Simulation summary

TM gives cubic MgScGa [F-43m] a mean atomic volume of 22 Å^3/atom.

SG4 gives tetragonal La2Ru2GeSi [P4mm] a mean atomic volume of 21 Å^3/atom.

r2SCAN+rVV10 gives Pb5CdS6 [C2/m] a mean atomic volume of 25 Å^3/atom.

PET-MAD-S 1.6 (machine-learned potential) gives Sc2Ge2Te5 [Cm] a mean atomic volume of 29 Å^3/atom.

DFT (PBEsol) gives ZrTa2NbN4 [P-6m2] a mean atomic volume of 11 Å^3/atom.

r2SCAN+rVV10 predicts that cubic ScIrCoIn [F-43m] has a mean atomic volume of 16 Å^3/atom.

DFT (PBEsol) gives V2Ga [Fmmm] a mean atomic volume of 13 Å^3/atom.

DFT (PBEsol) predicts that monoclinic BeHg4Te5 [Cm] has a mean atomic volume of 32 Å^3/atom.

PET-OMat-S (machine-learned potential) predicts that trigonal Ti4Nb3Pt2 [P-3m1] has a mean atomic volume of 16 Å^3/atom.

DFT (PBEsol) predicts that tetragonal Li4Rh2AlGa [P-4m2] has a mean atomic volume of 13 Å^3/atom.

PET-MAD-S 1.6 (machine-learned potential) predicts that tetragonal Ca2OPo [P4/nmm] has a mean atomic volume of 24 Å^3/atom.

DFT (PBEsol) predicts that cubic HfZrMoIr [F-43m] has a mean atomic volume of 17 Å^3/atom.

DFT (PBEsol) predicts that monoclinic Zr2Ta3Ge4 [P21/c] has a mean atomic volume of 17 Å^3/atom.

r2SCAN+D3(BJ) gives monoclinic ZrSn2S2Se4 [Cm] a mean atomic volume of 25 Å^3/atom.

MEAM (force field) gives orthorhombic Ti3V [Cmcm] a mean atomic volume of 17 Å^3/atom.

hybrid DFT (HSE06) predicts that powellite (CaMoO4) has a mean atomic volume of 13 Å^3/atom. Experiment gives it a volume of 12.99 Å³/atom (298 K, diffraction).

SCAN gives monoclinic Ca2Sb2O2Se3 [C2/m] a mean atomic volume of 22 Å^3/atom.

rVV10 gives monoclinic GaCl [C2/m] a mean atomic volume of 27 Å^3/atom.

r2SCAN+SOC predicts that Nb2VW [Fm-3m] has a mean atomic volume of 16 Å^3/atom.

DFT (r2SCAN) gives monoclinic TaNb3Co2Si4 [C2] a mean atomic volume of 14 Å^3/atom.

PET-OMAD-S (machine-learned potential) gives orthorhombic Cd2ZnSeTe2 [Cmc21] a mean atomic volume of 30 Å^3/atom.

r2SCAN+D3(BJ)-ATM gives monoclinic RbSbO2 [C2/c] a mean atomic volume of 20 Å^3/atom.

r2SCAN+D3(BJ)-ATM predicts that hexagonal Hf6GaSb2 [P-62m] has a mean atomic volume of 21 Å^3/atom.

SevenNet-l3i5 (machine-learned potential) predicts that MnCu2Ga [Fm-3m] has a mean atomic volume of 13 Å^3/atom.